Simulation summary

kesterite-type Cu2ZnGeS4, Ag_{Ge} center, 1/5 substitution by HSE06 -> computed widest gap near the Fermi level 1.535 eV, computed gap between filled and empty levels 0.000 eV; vs experiment: undoped Cu2ZnGeS4 (I-4): band gap = 2.25 eV (single crystal, spectroscopic ellipsometry at room temperature)
NbTeBr$_3$ [P2/c], Se replacing Te, 1 of 8 replaced by HSE06+D3(BJ) -> substitution energy -0.42 eV
Zr$_3$Ir$_2$NiZnAl$_2$ [Cm], Ta replacing Zr (site 1 of 2), 1 of 9 replaced by HSE06 -> density of states within about 0.4 eV of the Fermi level 0.418 states/eV per atom
Ca$_2$PtPd intermetallic [Fm-3m], (110) surface, d$_{slab}$ = 7.3 Å by PBEsol -> surface energy 0.92 J/m2
Y$_6$Co$_2$Zn intermetallic [Immm], Ta replacing Y (13-fold site), 1 of 24 replaced by optB88-vdW (remark: doubtful: it includes the strain energy of another functional's geometry) -> substitution energy 1.09 eV
HfZr2S6, Bi substituting for Hf in a sheet, 1 in 4 by LDA -> work function 6.83 eV
TiSn4Se10 [C2/m] by r2SCAN+D3(BJ) -> volume 25.6 Å³/atom
lithium barium bismuth antimonide Li$_8$Ba$_2$Bi$_3$Sb [Pm] by PET-OMAD-S+D3(BJ) (machine-learned potential) -> bulk modulus 31 GPa
silver gold selenide Ag$_3$AuSe$_2$ [R32] by r2SCAN -> lattice constant a 7.376 Å, lattice constant c 8.516 Å
FeTeO3F [P21/c], (001) surface, 18.5 Å film by r2SCAN+rVV10 (remark: not the ground state) -> ionization energy 5.95 eV
Ga$_4$Al$_2$N$_5$P [Cm], neutral Ga vacancy (site 3 of 4), supercell of 36 atoms by AM05 (remark: doubtful) -> net spin moment of the cell 1.018 μB
barium manganese iron phosphide BaMnFeP$_2$ [I-4m2] by HSE06 -> net moment 1.37 μB/atom
Sr$_2$MnSi$_2$O$_7$ melilite, neutral Si vacancy, supercell of 48 atoms by HSE06 (remark: doubtful) -> computed widest gap near the Fermi level 1.286 eV
pyrochlore In$_2$Ge$_2$O$_7$, Ca replacing In, 1 of 8 replaced by r2SCAN -> substitution energy -1.71 eV
strontium iron iridium silicide Sr$_4$Fe$_3$IrSi$_4$ [P-4m2] by HSE06 -> density of states within about 0.4 eV of the Fermi level 0.460 states/eV per atom
LaCu2InO4 [P-3m1] by r2SCAN+rVV10 -> mean electron mass 0.48 m_e